Calculated properties

## wurtzite BeTe, -1.2% (0001) biaxial strain
N12-SX results
calculated E_g^dir: 3.655 eV
experiment: unstrained BeTe (F-43m): smallest direct gap = 4.2 eV

## baddeleyite-type NbNO [P21/c, #14]
r2SCAN results
ε(0): 30

## LiHTe [P21/m, #11]
MACE-MPA-0 (machine-learned potential) results
remark: doubtful: it relaxed to a cell whose proportions differ from the given one's by over 8%
formation enthalpy: -0.4 eV per atom

## ordered NiSn1.25Ge0.75 [P-43m, #215], uniaxial strain ∥ [001]: +2.4%, transverse dimensions constant
PET-OMat-S (machine-learned potential) results
E_strain: 3.904 meV per atom
uniaxial stress σ (positive in tension): 2.692 GPa

## CaLaZn3In [P3m1], on the lattice of BaLaZn3In
r2SCAN results
frequency of the lowest Γ-point optical mode (negative values denote imaginary frequencies): 47.65 cm⁻¹

## ordered Ba0.25Sr0.5Ca0.25Se [P2/m, #10], -1% [100] uniaxial strain
r2SCAN results
E_strain: 0.607 meV per atom
uniaxial stress σ (positive in tension): -0.619 GPa

## AlCuPd2 [Fmmm, #69]
HSE06 results
mean density of states in a window of roughly ±0.4 eV centred on E_F: 0.211 states/eV per atom

## chalcopyrite InCuS2, -1.5% (001) biaxial strain
r2SCAN results
remark: without LO-TO splitting
highest Γ-point phonon frequency: 326 cm⁻¹
experiment: unstrained InCuS2 (I-42d): highest zone-centre phonon = 328 cm⁻¹ (infrared spectroscopy)

## cubic antiperovskite Sr3SiO [Pm-3m]
HSE06 results
remark: doubtful: the gap is so narrow that the bands may be inverted
effective mass of electrons: 0.06 m_e

## Pt4PdLa [Cmmm, #65]
r2SCAN results
density ρ: 15.23 g/cm³
mean nearest-neighbour (NN) spacing: 2.766 angstrom
lattice parameter along the a axis: 5.408 angstrom
b lattice parameter: 9.392 angstrom
cell length c: 4.404 angstrom
first-shell ⟨d⟩ at the Pt site: 2.810 angstrom

## AlAgNi [Cmcm, #63], using the NiCuAl cell parameters
HSE06 results
remark: without LO-TO splitting
highest Γ-point phonon frequency: 420 cm⁻¹

## Cu2ZrSc3 [P4/mmm, #123], +2.4% (001) biaxial strain
r2SCAN results
remark: without LO-TO splitting
highest Γ-point phonon frequency: 226 cm⁻¹

## ordered SrPdSb0.5As0.5 [C2/m, #12]
PBEsol results
atomic volume: 25 Å^3/atom

## Pd2Mo3V3 [R32, #155]
PBEsol results
frequency of the lowest Γ-point optical mode (negative values denote imaginary frequencies): 103.6 cm⁻¹

## orthorhombic NiGe [Pnma]
PBEsol results
frequency of the lowest Γ-point optical mode (negative values denote imaginary frequencies): 105.3 cm⁻¹

## BiScO4 [C2/c, #15]
LDA results
effective mass of electrons: 0.35 m_e

## ordered Sc0.8In0.2N [I4/m, #87]
LDA results
remark: doubtful: it includes the strain energy of another functional's geometry
formation enthalpy: -1.8 eV per atom

## LuSbO4 [P2/c], on the lattice of LuBiO4
MGGAC results
calculated energy gap: 2.6 eV

## ordered Hf0.5Zr0.5GeO4 [I-4, #82]
r2SCAN results
remark: doubtful: it includes the strain energy of another functional's geometry
ΔH_mix relative to ZrGeO4 (I41/a) and HfGeO4 (I41/a): 0.504 meV per atom

## ordered Hf1.5Zr0.5MoN3 [P-6m2, #187]
MACE-MPA-0 (machine-learned potential) results
remark: without LO-TO splitting
highest Γ-point phonon frequency: 547 cm⁻¹

## Ni3CoMn2Sc2 [Fmmm, #69]
SevenNet-l3i5 (machine-learned potential) results
remark: doubtful: it relaxed to a cell whose proportions differ from the given one's by over 8%
bulk modulus B_0: 133 GPa

## NiGdAs [P63/mmc, #194]
r2SCAN results
calculated energy gap: 0.0 eV

## TaFeTeSe2 [Pm, #6]
rVV10 results
remark: not the ground state
bulk modulus B_0: 38 GPa

## Ag4NaCl5 [I4/mmm, #139]
HISS+SOC results
effective mass of electrons: 0.33 m_e